MS2 run on full-Heusler Ru2VSi (remark: in its own antiferromagnetic order) finished: net magnetic moment μ = 0.00 μB/atom
vdW-DF2 run on SeO2 (P42/mbc) finished: unit cell dimension a = 8.643 Å, length of lattice vector c = 5.311 Å; vs measured: a = 8.35, c = 5.05 Å (tetragonal)
HSE06 run on BaTe4O9 (C2/c) finished: static dielectric constant = 16.9; vs measured: BaTe4O9 (monoclinic): static permittivity = 17.5 (ceramic, microwave frequency)
revPBE+D3 run on 7M weberite calcium pyrotantalate finished: unit cell dimension a = 12.753 Å, cell length b = 7.399 Å, length of lattice vector c = 42.534 Å, ∠(a, c) = 95.67 deg
PBE+D3 run on ferroelectric lithium metatantalate (R3c) finished: theoretical band gap = 3.87 eV; vs measured: band gap = 4.7 eV
r²SCANh run on CdI2-type titanium(II) chloride (remark: in its own antiferromagnetic order) finished: net magnetic moment μ = 0.00 μB/atom
optB88-vdW run on triclinic NaCaB5O6(OH)6·5H2O (P-1) finished: second-order elastic constant C33 = 68.9 GPa, second-order elastic constant C44 = 19.5 GPa, second-order elastic constant C66 = 14.0 GPa
r²SCAN+D3 run on cubic RuO2 (ruthenium oxide) (Pa-3) (remark: in its own antiferromagnetic order) finished: net magnetic moment μ = 0.00 μB/atom
r²SCAN+D4 run on alpha-chromic oxide finished: Cr spin moment = 2.34 μ_B; vs measured: ordered moment = 2.8 μB (corundum, for Cr, neutron diffraction)
r²SCANh run on CeN (Fm-3m) finished: heat of formation = -1.73 eV atom⁻¹; vs measured: formation enthalpy = -1.7 eV/atom (298 K)
revPBE+D3 run on Ba2In2Se5 (Pbca) finished: volume per atom = 30.0 Å^3/atom; vs measured: volume = 30.57 Å³/atom (diffraction)
vdW-DF2, Reuss's bound, as under hydrostatic pressure run on gillespite I (BaFeSi4O10) finished: bulk modulus B = 77 GPa; vs measured: bulk modulus = 62 GPa (gillespite I (tetragonal), single crystal, isothermal, static compression)
HSEsol run on Ca4Al6WO16 (I-43m) finished: volume per atom = 15.0 Å^3/atom; vs measured: volume = 14.85 Å³/atom (diffraction)
vdW-DF-cx run on monoclinic InNbO4 (indium orthoniobate) (P2/c) finished: volume per atom = 12.1 Å^3/atom; vs measured: volume = 11.96 Å³/atom (diffraction)
B3LYP run on cubic Cs2TeI6 (cesium hexaiodotellurate(IV)) (Fm-3m) finished: theoretical minimum vertical gap between the valence and conduction bands = 2.73 eV
vdW-DF-cx run on USi2 (I41/amd) finished: U spin moment = 1.58 μ_B